Simulation summary

FeZnPb2O6 in R3 by PET-OMat-S (machine-learned potential) → elastic constant C44 47.98 GPa, Poisson's ratio (Hill average) 0.321, longitudinal speed of sound in a polycrystal 4.829 km/s, transverse speed of sound in a polycrystal 2.482 km/s, elastic Debye temperature 351.7 K
BaSr4Y4 in I4/mmm, No. 139 by vdW-DF-cx → energy of formation 0.18 eV/atom
Li2NbVSe4 in P-6m2, No. 187 by PET-OMat-S (machine-learned potential) → shear modulus (Hill average) 39.66 GPa, Young's modulus (Hill average) 98.30 GPa, elastic constant C11 128.3 GPa, elastic constant C12 45.28 GPa, elastic constant C13 30.39 GPa, elastic constant C33 103.1 GPa
Fe2Ag3Ge in P63/mmc, No. 194 by SevenNet-l3i5 (machine-learned potential) → elastic constant C44 20.59 GPa, Poisson's ratio (Hill average) 0.399, longitudinal speed of sound in a polycrystal 3.290 km/s, transverse speed of sound in a polycrystal 1.351 km/s, elastic Debye temperature 177.2 K
Ge3Si4C3 in Cm, No. 8, at 4 GPa by r2SCAN → calculated band gap 0.00 eV
Sc3As2Se in P63/mmc, No. 194, +1.5% uniaxial strain along [0001] by PBEsol → density of states within about 0.4 eV of the Fermi level 0.319 states/eV per atom, energy relative to the unstrained cell 1.716 meV/atom, uniaxial stress, positive in tension 1.832 GPa
2H-GaP, at 4 GPa by SCAN+rVV10 (remark: doubtful) → mean electron mass 0.31 m_e; vs measured: GaP (F-43m): electron mass = 0.25 m_e (n-type, cyclotron mass, B along [100], pulsed-field cyclotron resonance)
IrInF6 in R-3m, No. 166 by r2SCAN → mean electron mass 0.96 m_e
Ge4SSe2Te in P4/mmm, No. 123 by TASK (remark: doubtful: so small a gap may close between the k-points) → calculated band gap 0.02 eV
Hf5Fe4Ga in P4/mmm, No. 123 by LDA → elastic Debye temperature 279.0 K
MgTa2S4 in Imm2, at 4 GPa by B3PW91 → calculated smallest direct gap 1.402 eV
BiInSe2 in R-3m, No. 166 by PBEsol → energy of formation -0.38 eV/atom
LuYAsSb in R3m, No. 160, on the lattice of LaYAsSb by HSE06 → calculated band gap 0.00 eV
Ti4Se6TeS in P1, No. 1 by rev-vdW-DF2 → calculated band gap 0.00 eV
Mg2MnPN4 in Fmm2, No. 42 by PBEsol → lattice constant a 6.323 Å, lattice constant b 6.323 Å, lattice constant c 8.807 Å, density 3.595 g/cm³, mean distance to the nearest neighbour 1.800 Å
HfS3 in P21/m, No. 11, +3% uniaxial strain along [100] by rev-vdW-DF2 → mean electron mass 0.63 m_e
PbSnO3 in C2/m, No. 12, -1.5% biaxial strain in the (001) plane by HSE06 → calculated band gap 2.94 eV; vs measured: unstrained PbSnO3 (Fd-3m): band gap = 2.8 eV (powder, UV-vis diffuse reflectance)
LiLu2NbO6 in P21/c, No. 14 by HSE06 → energy of formation -3.15 eV/atom
In4SiS3 in P2/c by r2SCAN+D4 → energy of formation -0.45 eV/atom
CaH2Se2 in P-3m1, No. 164, on the lattice of CaH2S2 by HSE06 → calculated band gap 3.49 eV
CH7N7O4 in Pc, No. 7 by rVV10 → calculated smallest direct gap 2.139 eV
CdMgSe2 in P3m1 by r2SCAN → lattice constant a 4.279 Å, lattice constant c 27.80 Å, density 4.440 g/cm³, mean distance to the nearest neighbour 2.599 Å, shortest distance from Mg to its first shell of neighbours 2.574 Å, longest distance from Mg to its first shell of neighbours 2.591 Å
V7Ge in Pm-3 by r2SCAN → density of states within about 0.2 eV of the Fermi level 0.873 states/eV per atom, shear modulus (Hill average) 92.40 GPa, Young's modulus (Hill average) 239.2 GPa, elastic constant C11 316.0 GPa, elastic constant C12 132.6 GPa, elastic constant C44 92.87 GPa
CuO in P42/mmc, No. 131, +2.25% biaxial strain in the (110) plane, other dimensions held by PET-OMAD-S (machine-learned potential) → energy relative to the unstrained cell 12.07 meV/atom, mean in-plane stress, positive in tension 7.667 GPa
InAl2N2As in P3m1, No. 156 by HSE06 → density of states within about 0.2 eV of the Fermi level 0.064 states/eV per atom
Ti2PdNiSi4 in Pm, No. 6 by r2SCAN → lattice constant a 5.019 Å, lattice constant b 3.829 Å, lattice constant c 5.671 Å, density 5.688 g/cm³, mean distance to the nearest neighbour 2.468 Å, β of the conventional cell 91.65 °
NaSbS2 in C2/m, +1.5% biaxial strain in the (001) plane by PBEsol → mean in-plane stress, positive in tension 1.478 GPa
PbGeAs2 in I-42d by MACE-MPA-0 (machine-learned potential) (remark: doubtful: it relaxed to a cell whose proportions differ from the given one's by over 8%) → lowest optical phonon at the zone centre (negative if imaginary) 31.08 cm⁻¹
MnBO3 in R-3c, No. 167, on the lattice of YbBO3 by r2SCAN → reflectance at 589 nm 21.10 %, refractive index at 589 nm 1.096, extinction coefficient at 589 nm 1.079, refractive index at 193 nm 1.755, extinction coefficient at 193 nm 0.528
Mg5S4Te in I-4, No. 82 by r2SCAN → volume 24.4 Å³/atom
YAlSi2 in P-3m1, No. 164 by PBEsol+U → volume 19.2 Å³/atom
SrBi2O6 in P-31m, No. 162, at 5 GPa by r2SCAN → hole mass (harmonic mean over directions) 3.465 m_e